Calculated properties

According to HSE06, ZnCdSn4O6 (Pm) (5 GPa) has a theoretical lowest direct bandgap of 1.771 eV.
According to HSE06, Rb2GeBr2I2 (I4/mmm) has a theoretical lowest direct bandgap of 1.754 eV and an orientationally averaged effective hole mass (harmonic average) of 0.199 m₀.
According to DD-PBE0, KInI3 (R-3) has a theoretical lowest direct bandgap of 1.814 eV.
At the HSE06 level, MgCd4Zn2Te7 (Imm2) shows a theoretical lowest direct bandgap of 1.824 eV.
According to HSE06, AuAgCl6 (P312) (remark: doubtful) has a theoretical lowest direct bandgap of 0.915 eV.
At the PBEsol level, NaScO2 (R-3m) (at the lattice parameters of NaYbO2) shows a theoretical lowest direct bandgap of 4.179 eV.
At the WC level, Li3N (Pm-3m) shows a theoretical lowest direct bandgap of 1.563 eV.
At the LDA level, Ba2BiBr (R-3m) shows a theoretical lowest direct bandgap of 0.879 eV.
At the LDA level, C4H6O2 (Fdd2) (at 4 GPa) shows a theoretical lowest direct bandgap of 4.747 eV.
According to HSE06, MgCd2Hg2S5 (R3m) has a theoretical lowest direct bandgap of 1.424 eV.
According to LDA, Mg5SnS4Te2 (P3m1) (on the lattice of Mg5ZnS4Te2) has a theoretical lowest direct bandgap of 1.380 eV.
According to optB88-vdW, InBNP (C2/m) has a theoretical lowest direct bandgap of 1.337 eV.
According to DD-RSH-CAM, Na2ZnSnSe4 (I-42m) (2 GPa) has a theoretical lowest direct bandgap of 2.981 eV.
At the evGW0@r²SCAN level, Ag7Zr6F31 (R-3) (under uniaxial strain of +0.5% in the [11-20] direction) shows a theoretical lowest direct bandgap of 6.317 eV.
According to HSE06, B6As5Sb (Pm) (ε_biax = -3% in the (100) plane, all other strains zero) has a theoretical lowest direct bandgap of 1.560 eV, an orientationally averaged effective hole mass (harmonic average) of 0.238 m₀, an energy relative to the unstrained structure of 31.98 meV atom⁻¹ and an average in-plane stress (σ_xx + σ_yy)/2 (tensile > 0) of -12.68 GPa.
According to DD-PBE0, Ba3GeS4 (P4/mmm) has a theoretical lowest direct bandgap of 1.979 eV.
According to SCAN+rVV10, C24H18N6 (P-1) (1 GPa) has a theoretical lowest direct bandgap of 0.286 eV.
At the HSE06 level, Ti6In2O (Fm-3m) shows a theoretical lowest direct bandgap of 0.550 eV.
At the mTASK level, Cd5Mg2Te7 (R3m) (under uniaxial strain of -2.4% in the [0001] direction) shows a theoretical lowest direct bandgap of 2.396 eV.
At the r²SCAN+D3(BJ) level, HfZr2S3Se3 (R3) (under uniaxial strain of -1.5% in the [11-20] direction) shows a theoretical lowest direct bandgap of 1.517 eV.
At the HSE06 level, Cd2SnZnO4 (Imm2) shows a theoretical lowest direct bandgap of 1.906 eV.
According to evGW@r²SCAN, BaCu2TiS4 (I222) has a theoretical lowest direct bandgap of 2.401 eV.
According to AM05, Mg2NbN3 (C2/c) has a theoretical lowest direct bandgap of 1.915 eV.
At the LDA level, AgCdSbSe2 (P21/m) (remark: doubtful: the gap is so narrow that the bands may be crossed or inverted) shows a theoretical lowest direct bandgap of 0.102 eV.
At the PBEsol level, AgLaSe2 (R-3m) shows a theoretical lowest direct bandgap of 1.802 eV.
According to HSE06+D3(BJ), Cu2HfTe3 (P21/m) has a theoretical lowest direct bandgap of 0.458 eV.
At the HSE06 level, Cd4ZnHgSe5Te (Cm) (under uniaxial strain of +1.5% in the [001] direction) shows a theoretical lowest direct bandgap of 0.922 eV, an energy relative to the unstrained structure of 0.790 meV atom⁻¹ and a uniaxial stress σ (positive in tension) of 0.652 GPa.
At the r²SCAN+rVV10 level, ZrW2Se8 (P-3m1) shows a theoretical lowest direct bandgap of 0.581 eV.
According to r²SCAN0, CsScS2 (R-3m) has a theoretical lowest direct bandgap of 4.458 eV.
At the HSE06+D3 level, δ-GaSe (P63mc) (+2.4% shear strain between [11-20] and [0001]) shows a theoretical lowest direct bandgap of 1.921 eV, an energy relative to the unstrained structure of -0.170 meV atom⁻¹ and a tangential stress of 0.134 GPa. In the lab, GaSe (P63mc) shows a band gap of 3.5 eV (film, 1 layer, 77 K, scanning tunnelling spectroscopy).
At the mBJ level, SrNb2O6 (P-31m) (biaxially strained by -1.6% in the (0001) plane) shows a theoretical lowest direct bandgap of 4.757 eV. Experiment gives unstrained SrNb2O6 (P21/c) a band gap of 4.18 eV (powder, UV-vis diffuse reflectance absorption edge).
According to LDA, AsCl5 (C2/m) has a theoretical lowest direct bandgap of 0.717 eV.